{"formula": "LuS2", "sg": "P21/c", "xc": "vdW-DF3-opt2", "ρ [g/cm^3]": 7.06, "signed distance to the hull of all other phases (positive above) [meV per atom]": -1}
{"formula": "PbMg2O4", "sg": "Imma", "xc": "r2SCAN", "ρ [g/cm^3]": 6.16, "signed distance to the hull of all other phases (positive above) [meV per atom]": 38, "atomisation energy per atom [eV atom⁻¹]": 4.61}
{"formula": "Tl2MgNiAl4F18", "sg": "P-1", "case": "(001) surface plane", "xc": "r2SCAN", "specific surface energy [J/m^2]": 0.6}
{"formula": "Tl4PbBi3", "sg": "Pmm2", "xc": "r2SCAN", "V/N [Å3/atom]": 32}
{"formula": "FeMoO3", "sg": "R3c", "xc": "r2SCAN+U with independent particles and r2SCAN+U's gap, where absorption reaches 1 per μm", "remark": "by direct transitions alone, 0.03 eV above the indirect gap", "E(α = 1 μm⁻¹) [eV]": 1.73}
{"formula": "hexagonal TaSi2", "xc": "r2SCAN, at 300 K with vibrations", "equilibrium volume at 300 K (r2SCAN + phonons) [Å3/atom]": 14.53, "experimental value": "volume = 14.47 Å³/atom (diffraction)"}
{"formula": "Rb2BaSnTe4", "sg": "P21/c", "xc": "r2SCANh", "computed direct band gap [eV]": 2.18, "ρ [g/cm^3]": 4.49, "signed distance to the hull of all other phases (positive above) [meV per atom]": -4}
{"formula": "LiNbMoS4", "sg": "P2/m", "xc": "HSE06+D3", "computed bandgap energy [eV]": 0.9}